DFT results

* spinel Sc2MnS4, uniaxial [001] strain of +0.8%: DFT-PBE mean atomic volume 21.3 Å3/atom; vs measured: unstrained Sc2MnS4 (Fd-3m): volume 21.30 Å³/atom (diffraction)
* CuCd2GaS4 in Cm, No. 8: DFT-PBE mean atomic volume 22.6 Å3/atom